DFT results

* trigonal BiHgAs (P3m1, trigonal): rev-vdW-DF2 calculated E_gap 0.00 eV
* trigonal Zn2Cu2LaMg (P-3m1, trigonal): HSE06 calculated E_gap 0.00 eV
* hexagonal CuCaP (P6_3/mmc, hexagonal): HSE06 (remark: doubtful) calculated E_gap 0.46 eV; vs lab value: CuCaP (hexagonal, planar Cu-P sheets, P63/mmc): optical gap 2.5 eV (film, optical transmission and reflection)
* A15 PtV3 (Pm-3n, cubic), +1.5% strain along [110], no Poisson relaxation: TM calculated E_gap 0.00 eV; vs lab value: unstrained PtV3 (Pm-3n): band gap 0 eV (a metal, no gap)
* tetragonal CdK2GeS4 (I-4, tetragonal), lattice fixed to that of K2CdGeSe4: HSE06 calculated E_gap 3.01 eV
* trigonal Mo6Ta2Nb (P-31m, trigonal): LAK calculated E_gap 0.00 eV
* trigonal In3PAsSb (P3m1, trigonal): r²SCAN calculated E_gap 0.00 eV
* tetragonal Rh3WMg2 (P4/mmm, tetragonal): HSE06 calculated E_gap 0.00 eV
* Ba2AuIn3 (Cm), at 4 GPa: PBEsol calculated E_gap 0.00 eV
* Mg4Si3GeN8 (P1), +1.2% uniaxial strain along [010]: PBE0 calculated E_gap 5.82 eV
* tetragonal Be2Cd2MgTe5 (I-4m2, tetragonal), +2.25% shear deformation between [001] and [110]: r²SCAN0 calculated E_gap 3.38 eV
* M'-YTaO4 (P2/c), -1% biaxial strain in the (100) plane: CAM-B3LYP calculated E_gap 8.87 eV; vs lab value: YTaO4 (P2/c): optical gap 5.1 eV (at an unstated temperature, from absorption and luminescence, on a powder)
* monoclinic Bi6In3CaSr2 (C2/m, monoclinic), +4.5% shear deformation between [001] and [010]: HISS+SOC calculated E_gap 0.00 eV
* tetragonal AlGa2P3 (I-4m2, tetragonal), under an applied pressure of 6 GPa: M08-HX calculated E_gap 3.94 eV
* V2Ni3 (I4/mmm), on the lattice of V2Pd3: HSE06 calculated E_gap 0.00 eV
* rhombohedral Zn4STe3 (R3m, rhombohedral): HSE06 calculated E_gap 1.43 eV
* tetragonal BiMgRb (P4/nmm, tetragonal): r²SCAN calculated E_gap 0.84 eV
* AlTaO4 (C2/c): DD-RSH-CAM calculated E_gap 6.20 eV
* rhombohedral B2NP (R3m, rhombohedral), (10-10) in-plane biaxial strain of +3%: PBE0 calculated E_gap 1.45 eV
* SnTiS2Se2 (P3m1), at 8 GPa: r²SCAN calculated E_gap 0.00 eV
* trigonal AlGa5N4As2 (P3m1, trigonal): HISS calculated E_gap 0.00 eV
* hexagonal Cu2Ni3Lu (P6/mmm, hexagonal): HISS+SOC calculated E_gap 0.00 eV
* tetragonal AlSr2O3H (I4mm, tetragonal), +3% equibiaxial strain in (110), other strain components zero: PBEsol calculated E_gap 3.74 eV
* monoclinic GaHg2AgSe2S2 (Cm, monoclinic), lattice fixed to that of AgHg2InSe2S2: r²SCAN+SOC (remark: doubtful: the gap is so narrow that the bands may be crossed or inverted) calculated E_gap 0.04 eV
* ScNiAl (P-62m): HSE12s calculated E_gap 0.00 eV
* CaCu5 (F-43m): HSE06 calculated E_gap 0.00 eV
* anatase TiO2 (I4_1/amd, tetragonal), uniaxial strain ∥ [110]: +0.5%: rev-vdW-DF2 calculated E_gap 2.04 eV; vs lab value: unstrained TiO2 (anatase, I41/amd): band gap 3.2 eV (bulk)
* BiTlF6 (R-3), -1.2% biaxial strain in the (10-10) plane: PBE0 calculated E_gap 4.44 eV
* MgCoGa (I4mm), on the lattice of MgRuGa: optB88-vdW calculated E_gap 0.00 eV
* trigonal Ga4TeS3 (P3m1, trigonal), (0001) in-plane biaxial strain of -0.75%: ωB97X calculated E_gap 5.10 eV
* ZnSe (P3m1): HSE06 calculated E_gap 2.46 eV; vs lab value: ZnSe (zincblende, F-43m): band gap 2.67 eV
* tetragonal Cd3BeS4 (I-42m, tetragonal), lattice fixed to that of BeCd3Se4: vdW-DF3-opt1 calculated E_gap 1.14 eV